Crystal & Symmetry & System & Method & Calculated band-gap energy [eV] & observed \\
\hline
hexagonal GaP & - & - & PW91 & 1.31 & GaP (P63mc): band gap 2.19 eV (nanostructure, film, 10 K, photoluminescence excitation) \\
ZrPtP2F2 & Pm & freestanding sheet, 2 layers thick & DFT (LDA) & 0.00 & - \\
(0 1 0)-oriented SiO2 surface & Cc & 4.4-Å-thick slab & BLYP+D3(BJ) & 5.69 & bulk SiO2 (phase not stated): band gap 9.0 eV (300 K) \\
Li4PH & I41/a & - & HSE06@PBE & 1.92 & - \\